| formula | space group | case | experiment | functional | remark | result |
|---|---|---|---|---|---|---|
| rhombohedral Li4MnCo3O8 | R-3m, rhombohedral | (0001) biaxial strain, ε = -3% | - | DFT-PBE | - | length of lattice vector a 5.550 Å; lattice parameter c 14.36 Å; density ρ 5.038 g/cc; mean nearest-neighbour distance 1.962 Å; shortest Co–neighbor distance in the first coordination shell 1.922 Å; maximum first-shell Co–neighbour separation r_max 1.931 Å |
| hexagonal SbNbS4 | P-6m2, hexagonal | - | - | PBE+D3(BJ) | - | length of lattice vector a 3.414 Å; lattice parameter c 11.95 Å; density ρ 4.718 g/cc; mean nearest-neighbour distance 2.558 Å |
| wurtzite InN | P63mc | - | a = 3.533, c = 5.692 Å, density = 6.88 g/cm³ (hexagonal, 298 K) | DFT-PBE | - | length of lattice vector a 3.583 Å; lattice parameter c 5.790 Å; density ρ 6.647 g/cc; mean nearest-neighbour distance 2.184 Å; shortest In–neighbor distance in the first coordination shell 2.184 Å; maximum first-shell In–neighbour separation r_max 2.194 Å |
| orthorhombic Ga3AsSb2 | Imm2, orthorhombic | under uniaxial strain of -0.8% in the [100] direction | - | DFT-PBE | - | length of lattice vector a 4.257 Å; cell parameter along the b axis 12.86 Å; lattice parameter c 6.068 Å; density ρ 5.276 g/cc; mean nearest-neighbour distance 2.558 Å; shortest Ga–neighbor distance in the first coordination shell 2.495 Å |
| rhombohedral Bi2RuFeO6 | R3, rhombohedral | (0001) biaxial strain, ε = +1% | - | DFT-PBEsol | - | length of lattice vector a 5.674 Å; lattice parameter c 13.06 Å; density ρ 9.178 g/cc; mean nearest-neighbour distance 2.078 Å; shortest Ru–neighbor distance in the first coordination shell 2.026 Å; maximum first-shell Ru–neighbour separation r_max 2.030 Å |
| monoclinic SnGe3Te4 | Cm, monoclinic | - | - | DFT-r2SCAN | - | length of lattice vector a 7.828 Å; cell parameter along the b axis 4.258 Å; lattice parameter c 14.38 Å; density ρ 6.014 g/cc; mean nearest-neighbour distance 2.838 Å; conventional unit-cell parameter β 102.6 ° |
| WMoTe4 | - | sheet, uniaxial ε = +3% along the shortest lattice translation | - | DFT-PBE | - | length of lattice vector a 3.654 Å; cell parameter along the b axis 6.105 Å; mean nearest-neighbour distance 2.725 Å; z_max − z_min of the atomic positions 3.586 Å; shortest Te–neighbor distance in the first coordination shell 2.725 Å; maximum first-shell Te–neighbour separation r_max 2.750 Å |
| Fe2STe | - | sheet, +1.2% in-plane uniaxial strain perpendicular to the shortest lattice vector | - | DFT-PBEsol | doubtful | length of lattice vector a 3.658 Å; cell parameter along the b axis 7.226 Å; mean nearest-neighbour distance 2.200 Å; z_max − z_min of the atomic positions 3.245 Å; shortest S–neighbor distance in the first coordination shell 2.113 Å; maximum first-shell S–neighbour separation r_max 2.157 Å |
| HfSeTe | - | sheet | - | DFT-PBEsol | - | length of lattice vector a 3.794 Å; mean nearest-neighbour distance 2.719 Å; z_max − z_min of the atomic positions 3.339 Å |
| monoclinic Cd3ZnSe2Te2 | Cm, monoclinic | under uniaxial strain of -1% in the [001] direction | - | DFT-r2SCAN | - | length of lattice vector a 14.64 Å; cell parameter along the b axis 4.415 Å; lattice parameter c 7.574 Å; density ρ 5.630 g/cc; mean nearest-neighbour distance 2.612 Å; shortest Cd–neighbor distance in the first coordination shell 2.661 Å |
| monoclinic Cu2GaAlO4 | P2/m, monoclinic | at p = 5 GPa | - | DFT-PBE | - | length of lattice vector a 5.058 Å; cell parameter along the b axis 2.911 Å; lattice parameter c 5.957 Å; density ρ 5.681 g/cc; mean nearest-neighbour distance 1.884 Å; shortest O–neighbor distance in the first coordination shell 1.860 Å |
| orthorhombic AlB3N4 | Imm2, orthorhombic | at p = 1.5 GPa | - | PBE+D3(BJ) | - | length of lattice vector a 2.634 Å; cell parameter along the b axis 12.22 Å; lattice parameter c 4.706 Å; density ρ 2.530 g/cc; mean nearest-neighbour distance 1.498 Å; shortest Al–neighbor distance in the first coordination shell 1.662 Å |
| tetragonal NdFe4Sn2 | I4/mcm, tetragonal | - | - | DFT-PBE | - | length of lattice vector a 7.969 Å; lattice parameter c 7.851 Å |
| orthorhombic RbMnGaF6 | Imma, orthorhombic | - | - | PBE+U | - | length of lattice vector a 7.474 Å; cell parameter along the b axis 7.551 Å; lattice parameter c 10.57 Å |
| klockmannite copper monoselenide | - | (0001) biaxial strain, ε = -2.4% | unstrained CuSe (klockmannite, P63/mmc): density = 6.122 g/cm³ (298 K, X-ray density); unstrained CuSe (klockmannite, approximately B18 type, P63/mmc): a = 3.94, c = 17.25 Å (subcell; superstructure a'=12a) | DFT (LDA) | - | length of lattice vector a 3.823 Å; lattice parameter c 17.21 Å; density ρ 6.519 g/cc; mean nearest-neighbour distance 2.281 Å; shortest Se–neighbor distance in the first coordination shell 2.207 Å; maximum first-shell Se–neighbour separation r_max 2.403 Å |
| trigonal ZrTiS3Se | P3m1, trigonal | - | - | r2SCAN+D3(BJ) | - | length of lattice vector a 3.576 Å; lattice parameter c 11.66 Å; density ρ 4.040 g/cc; mean nearest-neighbour distance 2.516 Å; shortest S–neighbor distance in the first coordination shell 2.458 Å; maximum first-shell S–neighbour separation r_max 2.529 Å |
| rhombohedral GaAl6As5Sb2 | R3m, rhombohedral | - | - | DFT-PBEsol | - | length of lattice vector a 4.114 Å; lattice parameter c 70.61 Å; density ρ 4.091 g/cc; mean nearest-neighbour distance 2.486 Å; shortest Al–neighbor distance in the first coordination shell 2.461 Å; maximum first-shell Al–neighbour separation r_max 2.656 Å |
| tetragonal Li4Fe4As3Bi | P4mm, tetragonal | under uniaxial strain of -1.6% in the [001] direction | - | DFT-PBEsol | - | length of lattice vector a 5.425 Å; lattice parameter c 6.120 Å; density ρ 6.315 g/cc; mean nearest-neighbour distance 2.467 Å; shortest Bi–neighbor distance in the first coordination shell 2.562 Å; maximum first-shell Bi–neighbour separation r_max 2.749 Å |
| InGaAl2AsSb3 | Pm | -2% uniaxial strain along [010] | - | DFT-r2SCAN | - | length of lattice vector a 7.137 Å; cell parameter along the b axis 4.235 Å; lattice parameter c 7.563 Å; density ρ 4.930 g/cc; mean nearest-neighbour distance 2.590 Å; shortest As–neighbor distance in the first coordination shell 2.505 Å |
| orthorhombic TiNbMo2 | Imm2, orthorhombic | (001) biaxial strain, ε = -0.75% | - | DFT-PBE | - | length of lattice vector a 3.168 Å; cell parameter along the b axis 4.440 Å; lattice parameter c 9.279 Å; density ρ 8.464 g/cc; mean nearest-neighbour distance 2.714 Å; shortest Ti–neighbor distance in the first coordination shell 2.729 Å |
| monoclinic Rb2GeSe3 | C2/m, monoclinic | under uniaxial strain of -2.4% in the [001] direction | Rb2GeSe3 (C2/m): a = 13.885, b = 7.133, c = 9.984 Å (X-ray diffraction, on the paper's own axes) | DFT-PBEsol | - | length of lattice vector a 13.77 Å; cell parameter along the b axis 7.087 Å; lattice parameter c 9.746 Å; density ρ 4.006 g/cc; mean nearest-neighbour distance 2.684 Å; shortest Se–neighbor distance in the first coordination shell 2.308 Å |
| wurtzite magnesia | - | - | MgO (periclase, Fm-3m): density = 3.58 g/cm³ (298 K) | DFT-PBE | - | length of lattice vector a 3.312 Å; lattice parameter c 5.113 Å; density ρ 2.756 g/cc; mean nearest-neighbour distance 1.990 Å |
| tetragonal Co2Ni3Si10 | I4/mmm, tetragonal | - | - | DFT-PBEsol | - | length of lattice vector a 3.779 Å; lattice parameter c 26.70 Å; density ρ 5.006 g/cc; mean nearest-neighbour distance 2.292 Å; shortest Co–neighbor distance in the first coordination shell 2.273 Å; maximum first-shell Co–neighbour separation r_max 2.325 Å |
| monoclinic BaB2S4 | Cc, monoclinic | (100) biaxial strain, ε = -1.2% | BaB2S4 (Cc): a = 6.646, b = 15.7, c = 6.031 Å (diffraction structure determination, on the paper's own axes) | DFT-PBEsol | - | length of lattice vector a 6.716 Å; cell parameter along the b axis 15.42 Å; lattice parameter c 5.927 Å; density ρ 3.324 g/cc; mean nearest-neighbour distance 2.022 Å; shortest Ba–neighbor distance in the first coordination shell 3.163 Å |
| monoclinic ZrPtP2Cl2 | Pm, monoclinic | - | - | PBE+D3(BJ) | - | length of lattice vector a 4.450 Å; cell parameter along the b axis 3.933 Å; lattice parameter c 7.132 Å; density ρ 5.584 g/cc; mean nearest-neighbour distance 2.390 Å; conventional unit-cell parameter β 93.10 ° |
| BiScO3 | R3m | - | - | DFT-PBEsol | - | length of lattice vector a 5.815 Å; lattice parameter c 7.404 Å; density ρ 6.937 g/cc; mean nearest-neighbour distance 2.048 Å |
| Sc6InN7 | Immm | at 6 GPa | - | DFT (LDA) | - | length of lattice vector a 3.136 Å; cell parameter along the b axis 4.424 Å; lattice parameter c 21.87 Å; density ρ 5.282 g/cc; mean nearest-neighbour distance 2.188 Å; shortest N–neighbor distance in the first coordination shell 2.160 Å |
| YCo9Si4 | I4/mcm | - | a = 7.754 Å (single crystal, 295 K, single-crystal X-ray diffraction) | DFT-PBE | - | length of lattice vector a 7.694 Å; lattice parameter c 11.43 Å |
| monoclinic SnSi11 | Cm, monoclinic | at p = 6 GPa | - | DFT-r2SCAN | - | length of lattice vector a 10.63 Å; cell parameter along the b axis 3.804 Å; lattice parameter c 12.73 Å; density ρ 2.759 g/cc; mean nearest-neighbour distance 2.307 Å; shortest Sn–neighbor distance in the first coordination shell 2.476 Å |
| ω-tungsten diboride | - | at p = 8 GPa | WB2 (P63/mmc) at ambient pressure: a = 2.984, c = 13.886 Å (polycrystal, powder XRD); WB2 (hexagonal) at ambient pressure: density = 12.75 g/cm³ | DFT-PBEsol | - | length of lattice vector a 2.977 Å; lattice parameter c 13.87 Å; density ρ 12.82 g/cc; mean nearest-neighbour distance 1.919 Å; mean distance between the tungsten site and the 10 closest atoms 2.320 Å |
| orthorhombic CdZn3 | Pmm2, orthorhombic | under uniaxial strain of -1.6% in the [010] direction | - | DFT-PBE | - | length of lattice vector a 2.984 Å; cell parameter along the b axis 4.272 Å; lattice parameter c 5.411 Å; density ρ 7.428 g/cc; mean nearest-neighbour distance 2.731 Å; shortest Zn–neighbor distance in the first coordination shell 2.686 Å |
| cubic MnFeGa4O8 | F-43m, cubic | at p = 9 GPa | - | DFT-PBEsol | doubtful | length of lattice vector a 8.192 Å; density ρ 6.254 g/cc; mean nearest-neighbour distance 1.920 Å |